formula & symmetry & case & method & remark & result & experiment \\
\hline
trigonal Cr3NiSb4 & P-3m1 & (10-10) slab, thickness t = 6.8 Å & DFT (PBEsol) & - & work function 4.7 eV & - \\
rhombohedral scandium aluminate & R3c & - & DFT (r2SCAN) & - & formation energy -3.5 eV per atom & - \\
trigonal PbAs2O6 & P-31m & - & DFT (PBEsol) & - & volume 13 Å³ per atom & - \\
Zr2AlC MAX phase & - & - & DFT (r2SCAN) & - & density of states within about 0.2 eV of the Fermi level 0.303 states/eV per atom & - \\
orthorhombic TiNbO4 & Imm2 & (100) slab, thickness t = 5.9 Å & DFT (PBEsol) & - & work function 3.8 eV & - \\
trigonal YSc2N3 & P-3m1 & (10-10) slab, thickness t = 11.2 Å & AM05 & - & calculated band gap 0.0 eV & - \\
monoclinic SnSTe & Pm & - & DFT (LDA) & - & density of states within about 0.4 eV of the Fermi level 0.392 states/eV per atom & - \\
hexagonal InGaO3 & P6_3/mmc & Ge at the Ga position, site fraction 1/6 & DFT (PBE) & - & lattice constant a 3.385 Å; lattice constant c 12.20 Å; mean distance from the doped site to its 5 nearest neighbours 1.900 Å; change in volume per atom 1.117 % & - \\
rhombohedral bismuth(III) telluride & R-3m & two-dimensional crystal, 2-layer-thick film & HSE06@PBE & - & calculated smallest direct gap 0.873 eV & bulk Bi2Te3 (R-3m): smallest direct gap = 0.18 eV \\
monoclinic MgZn2O3 & P2_1 & neutral O vacancy defect (site 3 of 3), periodic cell with 24 atoms & DFT (PBEsol) & - & mean outward shift of the defect site's first shell of neighbours -0.183 Å; largest shift of a host atom 0.226 Å & - \\
triclinic ordered RbAuI0.5Cl2.5 & P1 & - & DFT (r2SCAN) & - & electron effective mass 0.21 electron masses & - \\
CaMg2 & P63/mmc & - & SevenNet-0 (machine-learned potential) & - & volume 28 Å³ per atom & volume = 28.62 Å³/atom (diffraction) \\
orthorhombic ordered Si0.5Ge0.5 & Pmma & (100) slab, H-passivated thin film, t = 15.8 Å & revPBE & - & calculated smallest direct gap 1.027 eV & - \\
Ti2MnOs & Fm-3m & - & DFT (PBE) & doubtful & density of states within about 0.4 eV of the Fermi level 0.697 states/eV per atom; spin polarisation near the Fermi level -38.83 % & - \\
orthorhombic ordered Sn0.5Ge0.25Si0.25O2 & Cmm2 & neutral Si-on-Ge antisite, 48-atom cell, μ_i = μ_i(pure element) & SevenNet-l3i5 (machine-learned potential) & - & formation energy -2.4 eV & - \\
hexagonal ZrMoN2 & P-6m2 & (11-20) slab, thickness t = 4.5 Å & DFT (PBEsol) & - & surface energy 1.9 J/m² & - \\
w-boron nitride & P6_3mc & (10-10) slab, thickness t = 4.4 Å & hybrid DFT (HSE06) & - & ionization energy 6.6 eV & - \\
1T-platinum diselenide & - & two-dimensional crystal, 2-layer-thick film & PBE+D3(BJ) & - & cleavage energy 0.7 J/m² & - \\
cubic manganese ditelluride & Pa-3 & (001) slab, thickness t = 6.7 Å & DFT (PBE) & doubtful & mean distance to the nearest neighbour 2.681 Å; shortest distance between two atoms 2.663 Å & - \\
alpha-tin monoselenide & Pnma & two-dimensional crystal, 3-layer-thick film & rev-vdW-DF2 & - & ionization energy 4.6 eV & SnSe (orthorhombic (GeS-type, Pnma)): ionisation energy = 4.92 eV ((100) face, XPS secondary cut-off) \\
tetragonal zirconium dioxide & - & (100) slab, thickness t = 9.1 Å & DFT (PBEsol) & doubtful: it includes the strain energy of another functional's geometry & surface energy 1.5 J/m² & ZrO2 (tetragonal, P42/nmc): mean surface energy = 0.9 J/m² (powder, nanostructure, surface enthalpy, nanocrystalline, area from XRD crystallite size, oxide melt solution calorimetry) \\
Heusler MnNi2Ge & Fm-3m & (110) slab, thickness t = 8.2 Å & DFT (LDA) & - & density of states within about 0.2 eV of the Fermi level 0.654 states/eV per atom; spin polarisation near the Fermi level -22.20 %; largest spin moment on one atom 4.213 μB & - \\
tetragonal ordered Si0.5Sn0.25Ge0.25 & P-4m2 & - & PET-OMat-S (machine-learned potential) & - & highest zone-centre vibration of the computed cell 366.0 cm⁻¹; energy of mixing from SiSn and SiGe in the F-43m structure 32.02 meV/atom & - \\
hexagonal NbCrGe & P-62m & (10-10) slab, thickness t = 17.4 Å & PET-OMAD-S (machine-learned potential) & - & surface energy 2.6 J/m² & - \\
orthorhombic Ti3MoAl8 & Amm2 & neutral C interstitial defect, periodic cell with 36 atoms & MS2 & - & density of states within about 0.4 eV of the Fermi level 0.519 states/eV per atom & - \\
L12 Ni3Mn & Pm-3m & (111) slab, thickness t = 6.1 Å & DFT (PBE) & doubtful: it includes the strain energy of another functional's geometry & surface energy 2.1 J/m² & - \\
orthorhombic ordered Sn0.5Si0.5O2 & Cmmm & (010) slab, thickness t = 6.5 Å & DFT (PBE) & - & electron affinity 5.9 eV & - \\
rhombohedral ordered Ge1.5Sn0.5SiN4 & R-3m & - & PET-OMAD-S (machine-learned potential) & - & transverse speed of sound in a polycrystal 5.379 km/s; elastic Debye temperature 823.6 K & - \\
rock-salt quicklime & Fm-3m & (110) slab, thickness t = 8.6 Å & DFT (PBE) & - & mean distance to the nearest neighbour 2.311 Å; distance between the film's outermost nuclei 6.606 Å; shortest distance between two atoms 2.281 Å & - \\
hexagonal LiSe & P6_3/mmc & - & PET-OMat-S (machine-learned potential) & - & formation energy -0.9 eV per atom & - \\
Sb6SSe4Te4 & - & Si at the Sb position (site 3 of 4) in a sheet, Si doping level: 16.7% & hybrid DFT (HSE06) & doubtful: a missing or small moment may come from starting with too little spin, or none & work function 4.9 eV & - \\
Cd5S4Se & R3m & - & DFT (PBE) & - & lattice constant a 4.231 Å; lattice constant c 51.87 Å; density 4.765 g/cm³; mean distance to the nearest neighbour 2.578 Å; shortest distance between two atoms 2.564 Å & - \\